We ran LAK on the point defect Zn_Pt in PtPdSi2 [#31] (25% Zn-doped) and found that its density of states within about 0.4 eV of the Fermi level is 0.267 states/eV per atom.
When CdZnO2 [#156] is calculated with DFT-PBE, the volume is 14.5 Å³/atom.
When CoPtCu5 [#8] is calculated with PET-OMat-S (machine-learned potential), the shear modulus (Hill average) is 54.18 GPa, the Young's modulus (Hill average) is 146.1 GPa, the Poisson's ratio (Hill average) is 0.348, the longitudinal speed of sound in a polycrystal is 4.600 km/s, the transverse speed of sound in a polycrystal is 2.221 km/s and the elastic Debye temperature is 321.6 K.
Measurements on TiSi2 (Fddd) find a formation enthalpy of -171 kJ/mol (solute-solvent drop calorimetry). We ran DFT-PBE on C49 TiSi2 [Cmcm] (remark: doubtful: it includes the strain energy of another functional's geometry) and found that its energy of formation is -0.58 eV/atom.
Experiment gives Cd0.5Zn0.5S0.5Se0.5 (wurtzite, P63mc) a band gap of 2.45 eV (film, 300 K, optical transmission). We ran revPBE on CdZnSeS [#24] and found that its theoretical band gap is 1.30 eV.
When SiO2 (quartz, P3121) is measured, the mean surface energy is 0.78 J/m² (powder). We ran PET-OMAD-S (machine-learned potential) on the (0001) surface plane of low quartz (SiO2) (12.7 Å thick layer) and found that its surface energy is 2.34 J/m2.
We ran DFT (LDA) on Al2CS [#156] and found that its mean electron mass is 0.39 m_e.
When a sheet of PdPtSe2S2 is calculated with DFT-PBEsol, the ionization energy is 5.34 eV.
We ran optB88-vdW on the (11-20) surface plane of Cd2SeTe [#156] (6.8 Å thick layer) (remark: doubtful: it includes the strain energy of another functional's geometry) and found that its surface energy is 0.34 J/m2.
When Bi substituting for Se in WVS3Se [P3m1] (1 in 4) is calculated with PBE+D3(BJ), the lattice constant a is 3.166 Å, the lattice constant c is 12.17 Å, the mean distance from the doped site to its 3 nearest neighbours is 3.021 Å and the change in volume per atom is 0.681 %.
When the (001) surface plane of gamma-LiAlO2 (7.9 Å thick layer) is calculated with PBE+D3(BJ), the electron affinity is 2.52 eV.
We ran DFT-PBE on the (11-20) surface plane of Pt2NiCuAl5 [#156] (4.0 Å thick layer) and found that its theoretical band gap is 0.00 eV.
We ran DFT-PBE on Bi2TaSbO8 [Immm] (remark: doubtful) and found that its mean electronic relative permittivity is 7.241 and its long-wavelength refractive index (mean over directions) is 2.691.
We ran DFT-PBEsol on the neutral point defect H_i in Li3Pb [#225] (32-atom supercell) and found that its largest shift of a host atom is 0.158 Å.
When the (10-10) surface plane of NiAs-type NiBi (14.2 Å thick layer) is calculated with DFT-PBEsol, the mean distance to the nearest neighbour is 2.610 Å, the distance between the film's outermost nuclei is 12.79 Å and the shortest distance between two atoms is 2.539 Å.
We ran DFT-PBEsol on the (001) surface of monoclinic HfO2 [P21/c] (5.2 Å film) and found that its surface energy is 1.46 J/m2.